- Ga8TeSe3S4 (Pm): DFT (LDA) theoretical widest gap near the Fermi level 0.766 eV, theoretical gap between filled and empty levels 0.766 eV
- monoclinic silver zinc gallium selenide (AgZnGaSe3) (Cm): DFT-HSE06 theoretical widest gap near the Fermi level 1.101 eV, theoretical gap between filled and empty levels 1.101 eV
- monoclinic calcium gallium oxide (CaGa4O7) (C2/c), W at the Ga position (W_Ga) (site 2 of 2), 1-in-8 replacement: DFT-HSE06 theoretical widest gap near the Fermi level 3.180 eV, theoretical gap between filled and empty levels 1.259 eV, net spin moment of the cell 1 μB, largest spin moment on one atom 0.463 μB
- rhombohedral indium telluride (In7Te10) (R32), Ga at the Te position (Ga_Te) (site 3 of 5), 1-in-20 replacement: DFT-r2SCAN theoretical widest gap near the Fermi level 0.776 eV, theoretical gap between filled and empty levels 0.000 eV
- tetragonal BaTiO3 (P4mm), Sr substituting for Ba, 12.5% Sr: r2SCAN+SOC theoretical widest gap near the Fermi level 2.236 eV, theoretical gap between filled and empty levels 2.236 eV [expt.: undoped BaTiO3 (P4mm): band gap = 3.25 eV]
- monoclinic Bi6O3GeS5 (Cm), near configuration: DFT-HSE06 theoretical widest gap near the Fermi level 0.398 eV, theoretical gap between filled and empty levels 0.398 eV
- argutite (GeO2), Sn at the Ge position (Sn_Ge), 1-in-8 replacement: DFT-r2SCAN theoretical widest gap near the Fermi level 2.289 eV, theoretical gap between filled and empty levels 2.289 eV [expt.: undoped GeO2 (rutile, P42/mnm): band gap = 4.68 eV (10 K, optical absorption)]
- orthorhombic MgAg2GeS4 (Pmn21), neutral S vacancy (V_S) (site 1 of 3), supercell of 32 atoms: DFT-HSE06 theoretical widest gap near the Fermi level 2.425 eV, theoretical gap between filled and empty levels 2.425 eV